{"compound": "BaZr2TeSe3", "space_group": "I4/mmm, No. 139", "method": "r2SCAN+rVV10", "atomic volume [Å³/atom]": 28.3}
{"compound": "Co3CuAl4", "space_group": "Im-3m", "method": "DFT-r2SCAN", "atomic volume [Å³/atom]": 11.8}
{"compound": "rhombohedral Pb2ScNbO6", "space_group": "R3, No. 146", "method": "DFT-r2SCAN", "atomic volume [Å³/atom]": 13.6}
{"compound": "intermetallic CaTc4Al8", "space_group": "I4/mmm, No. 139", "method": "DFT-r2SCAN", "atomic volume [Å³/atom]": 16.2}
{"compound": "RbSbO2", "space_group": "C2/c, No. 15", "method": "r2SCAN+rVV10", "atomic volume [Å³/atom]": 20.2}
{"compound": "calcium copper arsenide (CaCuAs)", "space_group": "P4/nmm, No. 129", "method": "DFT-r2SCAN", "atomic volume [Å³/atom]": 19.4}
{"compound": "C15 LuRh2", "space_group": "Fd-3m", "method": "DFT-PBE", "atomic volume [Å³/atom]": 17.4, "measured": "volume 17.04 Å³/atom (diffraction)"}
{"compound": "NaInGeO4", "space_group": "Pnma", "method": "r2SCAN+rVV10", "atomic volume [Å³/atom]": 12.6}
{"compound": "B1 ZnO", "method": "PBE0", "atomic volume [Å³/atom]": 9.8, "measured": "ZnO (P63mc): volume 11.80 Å³/atom (diffraction)"}
{"compound": "Ca2MnIrSi2", "space_group": "P4/nmm", "method": "DFT-r2SCAN", "atomic volume [Å³/atom]": 20.1}
{"compound": "TlTcO4Cl2", "space_group": "I-4, No. 82", "method": "r2SCAN+rVV10", "atomic volume [Å³/atom]": 23.1}
{"compound": "dolomite-type BaSn(BO3)2", "method": "DFT-r2SCAN", "atomic volume [Å³/atom]": 12.9}
{"compound": "cesium scandium bromide (Cs3Sc2Br9)", "space_group": "P6_3/mmc, No. 194", "method": "r2SCAN+rVV10", "atomic volume [Å³/atom]": 34.2}
{"compound": "K3TiF7", "space_group": "R-3m", "method": "DFT-r2SCAN", "atomic volume [Å³/atom]": 17.0}
{"compound": "cubic perovskite LiBaF3", "method": "r2SCAN+rVV10", "atomic volume [Å³/atom]": 12.4}
{"compound": "cesium rubidium zinc oxide (CsRbZnO2)", "space_group": "Ima2, No. 46", "method": "DFT-r2SCAN", "atomic volume [Å³/atom]": 20.7}